PBE predicts that Al$_4$C$_2$Si (R$\bar{3}$m) has a lattice constant a of 3.554 Å, a lattice constant c of 27.42 Å, a density of 2.657 g/cm³, a mean distance to the nearest neighbour of 2.061 Å and a shortest distance between two atoms of 1.947 Å.
PBE gives a neutral Te$_{\mathrm{Se}}$ center (site 5 of 5) in HgCd$_5$Se$_5$Te (P3m1) (36-atom supercell, referenced to the pure elements) (remark: doubtful: it includes the strain energy of another functional's geometry) a defect formation energy of 0.60 eV.
PBE+SOC gives a (010)-oriented surface of Al$_2$GaPAs$_2$ (Imm2) (thickness t = 12.0 Å) a theoretical band gap of 1.12 eV.
LDA gives Hf$_2$AlRbS$_4$O$_2$ (Cmmm) an energy of formation of -2.10 eV/atom.
LDA gives a (100)-oriented surface of AlIn$_2$Cu$_3$O$_6$ (C2/m) (thickness t = 21.4 Å) an electron affinity of 6.02 eV.
RPBE gives a (001)-oriented surface of pyrite-type platinum diphosphide (thickness t = 5.7 Å) (remark: doubtful: it includes the strain energy of another functional's geometry) a surface energy of 1.00 J/m2.
PBE predicts that Fe substituting for Co (site 1 of 2) in Co3NiSi8 (Pmmm) (1 in 6) has a substitution energy of 0.53 eV.
r²SCAN+D3(BJ) predicts that Ga$_2$TeSe (P6$_3$mc) has a theoretical band gap of 0.70 eV. Experiment gives GaTe0.5Se0.5 (alloy, monoclinic, C2/m) a band gap of 1.8 eV (nanostructure, photoluminescence).